Compound; Symmetry; Functional; Result; measured
AgBa2O4; I4/mmm, no. 139; r2SCAN-L; mean density of states in a window of roughly ±0.2 eV centred on EF 0.222 states/eV per atom; -
Al3Cu2; P-3m1, no. 164; r2SCAN; "unit-cell edge length a 4.101 Å; unit-cell parameter c 4.990 Å"; a = 4.106, c = 5.094 Å (powder)
γ-Ag2WO4; Fd-3m; DD-RSH-CAM; theoretical energy gap 4.6 eV; band gap 3.21 eV (powder, diffuse reflectance)
Mn3Ge2; R-3m, no. 166; PBEsol; "unit-cell edge length a 4.997 Å; unit-cell parameter c 17.99 Å; crystallographic density Dx 7.944 g/cc; mean nearest-neighbour (NN) spacing 2.459 Å; shortest interatomic distance 2.448 Å"; -